Compound; Symmetry; System; Functional; Remark; Result; experiment
2H-YCuO2; -; -; DD-RSH-CAM with spin-orbit coupling; -; computed excess of the least direct gap over the band gap by DD-RSH-CAM 0.15 eV; -
Ca2LaTaO6; Pc, #7; -; r2SCANh; -; static dielectric constant 27.1; Ca2LaTaO6 (P21/c): static permittivity = 23 (ceramic, at microwave frequency)
Er3Tl; Pnma, #62; gap: HSE06, wavelength: 365, period: 100, width: 30, height: 150; Meep, on r2SCAN; -; "wire-grid extinction ratio at 365 nm 17.2 dB; wire-grid transmittance at 365 nm 63 %"; -
Ga4GeSb2Te; I-42m, #121; (2 1 1)-oriented surface; DFT (r2SCAN); -; surface energy 0.65 J/m²; -
silver cyanate; P21/m, #11; -; hybrid DFT (HSE06); -; computed band gap 4.44 eV; -
Hf2VAl3; R-3m, #166; -; DFT (r2SCAN); -; "density 7.80 g/cm³; energy above competing phases -39 meV/atom; cohesive energy 5.18 eV/atom; states at Fermi level 0.26 per eV per atom"; -
AgZnGaSe3; C2221, #20; temperature: 300; DFT (r2SCAN); -; "lattice thermal conductivity in its best direction at 300 K by the Boltzmann equation in r2SCAN 1.74 W/(m K); mean lattice thermal conductivity with one isotope of each element at 300 K by the Boltzmann equation in r2SCAN 1.52 W/(m K); share of the heat-carrying phonons' scattering that is by four-phonon collisions at 300 K by the Boltzmann equation in r2SCAN 28.5 %; free path beyond which half of the heat is carried at 300 K by the Boltzmann equation in r2SCAN 25.4 nm; lattice thermal conductivity along a at 300 K by the Boltzmann equation in r2SCAN 1.21 W/(m K); lattice thermal conductivity along b at 300 K by the Boltzmann equation in r2SCAN 1.57 W/(m K)"; -
Ag2HgO2; P43212, #96; -; hybrid DFT (HSE06); -; volume 17.3 Å³ per atom; volume = 16.05 Å³/atom (diffraction)
Co7Ni2; P-31m; (10-10) surface; DFT (r2SCAN); -; work function 4.52 eV; -
Rb2Zn2O3; C2/m, #12; -; DFT (r2SCAN); -; electronic permittivity by r2SCAN 3.51; -
Sr2TmRuO6; P21/c; -; DFT (r2SCAN); -; "density 6.70 g/cm³; energy above competing phases -40 meV/atom"; -
cadmium metagermanate; C2/c, #15; -; DFT (r2SCAN); -; "lattice thermal conductivity along a at 300 K by the Boltzmann equation in r2SCAN 3.51 W/(m K); lattice thermal conductivity along b at 300 K by the Boltzmann equation in r2SCAN 3.03 W/(m K); lattice thermal conductivity along c at 300 K by the Boltzmann equation in r2SCAN 4.02 W/(m K); free path beyond which half of the heat is carried at 300 K by the Boltzmann equation in r2SCAN 29.6 nm; mean lattice thermal conductivity with one isotope of each element at 300 K by the Boltzmann equation in r2SCAN 3.64 W/(m K); share of the heat-carrying phonons' scattering that is by four-phonon collisions at 300 K by the Boltzmann equation in r2SCAN 8.4 %"; -
Sr3Fe2O5; Immm, #71; -; DFT (r2SCAN); -; "density 5.22 g/cm³; energy above competing phases 50 meV/atom; cohesive energy 5.29 eV/atom"; -
titanium diphosphide; Pnma, #62; -; phonons alone in r2SCAN, at 300 K; -; "mean free path of electrons at 300 K in r2SCAN, with any correction for spin-orbit coupling 9.7 nm; phonon-limited resistivity at 300 K in r2SCAN, with any correction for spin-orbit coupling 46.98 μΩ cm"; -
Ta9VO25; I-4, #82; -; r2SCAN, of the electrons alone, at long wavelengths; -; "birefringence 0.086; refractive index 2.174"; -
WNi2; Immm, #71; (0 0 1)-oriented surface, spin-unpolarized; DFT (r2SCAN); -; surface energy 2.95 J/m²; -
TiTa3B4; Cm, #8; -; DFT (r2SCAN); -; volume 11.1 Å³ per atom; -
Cu2ZnSnSe2S2; C2; -; r2SCAN, at 300 K with vibrations; -; volume at 300 K with vibrations by r2SCAN 21.63 Å³ per atom; -
Dy2ZnS4; Pnma, #62; -; r2SCAN+rVV10; -; formation energy -1.99 eV per atom; -
Ti5NbC3; C2/m; -; DFT (r2SCAN); the magnetic order is undecided; "largest atomic moment 0.06 μB; magnetisation 0.04 T; size of the spin polarisation at Fermi level 27 %; lead of parallel spins over the best other order 2 meV per magnetic atom"; -
Mg3Se2S; Cmc21, #36; temperature: 300; Boltzmann equation in r2SCAN; -; "mean lattice thermal conductivity at 300 K by the Boltzmann equation in r2SCAN 12.02 W/(m K); lattice thermal conductivity in r2SCAN at 300 K in the worst direction 10.84 W/(m K); ratio of the best direction's lattice thermal conductivity to the worst's at 300 K by the Boltzmann equation in r2SCAN 1.26; mean width of the phonons, as a share of their frequency, at 300 K by the Boltzmann equation in r2SCAN 0.81 %; share of the lattice thermal conductivity that is tunnelling between modes at 300 K by the Boltzmann equation in r2SCAN 0.94 %"; -
RbAg3Al2; P6/mmm, #191; (21-30)-oriented surface; DFT (r2SCAN); -; surface energy 0.63 J/m²; -
Ti2InN MAX phase; -; -; DFT (r2SCAN); -; phonon-limited resistivity at 300 K along the best direction in r2SCAN, with any correction for spin-orbit coupling 32.76 μΩ cm; -
Co2AsTe2; P63/mmc; -; r2SCAN+rVV10; -; formation energy -0.17 eV per atom; -
V2Mn3Ga; P-3m1, #164; (10-13)-oriented surface; DFT (r2SCAN); -; surface energy 2.05 J/m²; -
inverse spinel Zn2SnO4; Imma; -; hybrid DFT (HSE06); -; formation energy -1.58 eV per atom; -
ordered HgSn0.5Si0.5P2; I-4, #82; (1 1 0)-oriented surface; DFT (r2SCAN); -; surface energy 0.78 J/m²; -
CePtSi2; Cmcm, #63; -; DFT (r2SCAN); -; volume 19.0 Å³ per atom; volume = 18.99 Å³/atom (diffraction)
Ni2VAl; Fm-3m, #225; -; DFT (r2SCAN); -; "width of the clear window above the lowest plasmon 0.00 eV; width of the hyperbolic range of photon energy 0.00 eV; chroma C* 7; lightness L* 79; redness a* -5; yellowness b* -6"; -
Fe5Ni7; P4/mmm, #123; -; DFT (r2SCAN); -; magnetic moment 1.58 μB per atom; -
Ge3Te4; R-3m, #166; spin-unpolarized; r2SCAN+rVV10; -; "density 6.35 g/cm³; cohesive energy 3.20 eV/atom; states at Fermi level 0.589 per eV per atom"; -
diboron tetrafluoride; P21/c, #14; -; the Bethe-Salpeter equation for an X-ray absorption spectrum (on r2SCAN's bands); -; cross-section at the first peak of the B K edge by the Bethe-Salpeter equation 8.90 Mb; -